DFT results

tetragonal Na3SbS4 in P-42_1c by revPBE => theoretical band-gap energy 1.97 eV
Cr2SbTe in P-6m2, (11-20) surface, 6.0 Å slab by HSEsol => theoretical band-gap energy 0.00 eV
PbBaSSe in R3m, (11-20) surface, 9.0 Å slab by WC => theoretical band-gap energy 1.99 eV
Zr2CS MAX phase in P63/mmc, (11-20) surface, 6.8 Å film by DFT (r2SCAN) => theoretical band-gap energy 0.00 eV; vs experiment: bulk Zr2CS (211 MAX phase, hexagonal, P63/mmc): band gap 0 eV (metallic, no gap)
alpha-NaFeO2-type BiKS2, (11-20) surface, 6.2 Å slab by WC => theoretical band-gap energy 0.88 eV; vs experiment: bulk BiKS2 (R-3m): band gap 1.55 eV (powder, diffuse reflectance)
beta-ThCl4, (1 1 0) surface, 17.9 Å slab by HSE03 => theoretical band-gap energy 5.04 eV
HfSeTe, isolated sheet by hybrid DFT (HSE06) => theoretical band-gap energy 0.37 eV
InCsSe3 in P2_1/c by DFT (LDA) => theoretical band-gap energy 1.21 eV